formula  symmetry  lab value  method  remark  result
Zn3In2S6  P3m1  band gap = 2.8 eV (optical absorption)  hybrid DFT (HSE06)  -  calculated least direct gap 0.74 eV
RbAuS2  Pmmm  -  hybrid DFT (HSE06)  -  calculated band gap 1.39 eV
Ba3In2P4  C2/c  -  hybrid DFT (HSE06)  -  formation energy -0.95 eV per atom
thortveitite-type lutetium pyrosilicate  -  -  DFT (r2SCAN)  -  electronic permittivity by r2SCAN 3.10
CaIn2Se4  R-3m  -  hybrid DFT (HSE06)  -  volume 30.7 Å³ per atom
SFRO (Sr2FeReO6)  Fm-3m  Sr2FeReO6 (double perovskite, I4/m): saturation moment per atom = 0.27 μB  r2SCAN+U  -  magnetic moment 0.30 μB per atom
Cs2KLaCl6  Fm-3m  -  DFT (r2SCAN)  -  volume 37.8 Å³ per atom
Li2FeGeO4  Cm  -  r2SCAN+U  -  volume 9.1 Å³ per atom
Li4AuCl5  P2/c  -  r2SCANh  -  formation energy -1.73 eV per atom
ScMgGe  P-62m  -  DFT (r2SCAN)  -  density 4.00 g/cm³; energy above competing phases 69 meV/atom; cohesive energy 3.79 eV/atom; states at Fermi level 0.34 per eV per atom
Sr2PdWO6  Fm-3m  -  DFT (r2SCAN)  -  density 6.99 g/cm³; cohesive energy 5.63 eV/atom
K2CoSe2  Immm  -  DFT (PBEsol)  the magnetic order is undecided  largest atomic moment 0.92 μB; magnetisation 0.09 T; size of the spin polarisation at Fermi level 100 %; lead of parallel spins over the best other order 0.0 meV per magnetic atom